compound; space group; case; experiment; theory; remark; result
niobium monoarsenide; P-6m2, #187; -; NbAs (I41md): resistivity = 281 μΩ cm (polycrystal, 300 K, four-probe), resistivity = 35 μΩ cm (single crystal, 300 K, electrical transport); DFT (PBEsol); doubtful; "ρ_ab (phonon-limited, 300 K) 34.54 micro-ohm cm; c-axis ρ_e-ph at room temperature 12.76 micro-ohm cm; e-ph coupling constant 0.075; conduction-electron mean free path at room temperature 25.01 nm"
TiPt5P; P4/mmm, #123; +2.25% shear strain between [110] and [001]; -; r2SCAN meta-GGA; -; "average distance from each atom to its closest neighbor 2.527 angstrom; min. Pt–1NN distance 2.431 angstrom; maximum first-shell bond length around platinum 2.806 angstrom"